First-principles data

xenotime YPO4 (space group I4_1/amd, no. 141) | SevenNet-l3i5 (machine-learned potential) | volume 12.3 A^3/atom [measured: volume = 11.87 Å³/atom (diffraction)]
ordered W0.5Mo0.5O3 (space group P4mm, no. 99), neutral W vacancy defect (Vac_W), supercell size: 32 atoms | DFT (PBE) | average nearest-neighbor outward relaxation at the defect site -0.006 Å | greatest distance moved by any host atom 0.282 Å
ZnSiN2 (space group R3m, no. 160), S-for-N substitution (S_N) (next to 1 Si), 1/14 substitution | DFT (PBE) (remark: doubtful) | substitutional energy 2.02 eV
CoNiAl2 (space group P4/mmm, no. 123) | SevenNet-l3i5 (machine-learned potential) | formation energy -0.66 eV atom⁻¹
ordered PbS0.5Se0.5 (space group R-3m, no. 166) | DFT (PBEsol) | unit cell dimension a 4.245 Å | unit-cell parameter c 20.79 Å | crystallographic density D_x 8.069 g/cm³ | nearest-neighbor distance averaged over all atoms 2.982 Å | min. internuclear distance 2.962 Å
CaHgBi (space group F-43m, no. 216), neutral Bi vacancy defect (Vac_Bi), supercell size: 24 atoms | DFT (PBEsol) | average nearest-neighbor outward relaxation at the defect site -0.585 Å | greatest distance moved by any host atom 0.585 Å
LiCrSSe (space group R3m), neutral S vacancy, 28-atom cell, from the pure elements | DFT (PBE) | formation energy E_f 3.01 eV
Sb2SeTe2 (space group R3m), sheet, 3 layers | PBE+D4 | cleaving energy 0.58 J m⁻²
Nb6AsP5 (space group C2), Ti substituting for Nb (site 4 of 4), 1 in 30 | DFT (PBE) | substitutional energy -0.19 eV
HfNbAlC (space group P-3m1, no. 164) | DFT (PBE) | N(E) within ~0.2 eV of E_F 0.319 states/eV per atom | modulus of rigidity (Hill average) 112.3 GPa | modulus of elasticity (Hill average) 270.4 GPa | stiffness matrix element C11 302.8 GPa | stiffness matrix element C12 74.00 GPa | stiffness matrix element C13 86.90 GPa
tetragonal LaOBiS2 | HSE06@PBE | calculated E_g^dir 1.265 eV [measured: band gap = 1.1 eV (layered BiS2-type, ceramic, 300 K, ultraviolet photoemission)]
ordered Zr0.5Ti0.5Si(100) slab (space group Pmn2_1, no. 31), 7.5-Å-thick slab | PW91 | work function Φ 3.47 eV
Ge2SbAsTe5 (space group P3m1, no. 156), neutral Sb antisite on the As site (Sb_As), relative to the pure elements, supercell of 36 atoms | DFT-LDA | formation energy E_f -0.19 eV
ordered InP0.5Sb0.5 (space group R3m, no. 160), Te-for-Sb substitution (Te_Sb), 1/7 substitution | DFT (PBEsol) | unit cell dimension a 4.397 Å | unit-cell parameter c 21.63 Å | average bond length at the dopant site (4 nearest neighbors) 2.880 Å | lattice volume change on a per-atom basis 1.063 %
GaAlSbAs (space group I2_12_12_1, no. 24) | DFT-LDA | formation energy -0.26 eV atom⁻¹
ordered Mg3P1.5As0.5 (space group R-3m, no. 166) | DFT (PBEsol) | unit cell dimension a 8.585 Å | unit-cell parameter c 10.28 Å | crystallographic density D_x 2.381 g/cm³ | nearest-neighbor distance averaged over all atoms 2.593 Å | P–neighbour distance averaged over the 6 closest atoms 2.593 Å
Hf3TiO8 (space group Immm), (001) surface, 10.0 Å film | HSEsol | ionization potential (IP) 7.96 eV
V2CN (space group P4/mmm), (110) surface, 8.3 Å film | DFT (PBE) | work function Φ 3.96 eV
α-PbO2-type SnO2 (space group Pbcn), (001) surface, 10.5 Å film | DFT-LDA | surface energy σ 1.84 J m⁻²
η-AuSn4 (space group Ccce, no. 68) | r2SCAN+rVV10 (remark: doubtful: it includes the strain energy of another functional's geometry) | formation energy -0.02 eV atom⁻¹ [measured: AuSn4 (η, Aea2): formation enthalpy = -38.7 kJ/mol (273 K)]
WMo2(001) slab (space group I4/mmm, no. 139), 4.7-Å-thick slab | DFT (PBEsol) | N(E) within ~0.2 eV of E_F 2.039 states/eV per atom
BiSbSe3 (space group R3m), sheet, 3 layers | rev-vdW-DF2 (remark: doubtful) | E_vac − E_CBM 5.30 eV
AlNbCSi (space group R3m), neutral Si-on-Al antisite, 28-atom cell | vdW-DF-cx | N(E) within ~0.4 eV of E_F 0.281 states/eV per atom
zinc blende CdSe(110) slab (space group F-43m, no. 216), 12.9-Å-thick slab | DFT (PBEsol) | nearest-neighbor distance averaged over all atoms 2.593 Å | film thickness (nucleus to nucleus) 11.15 Å | min. internuclear distance 2.571 Å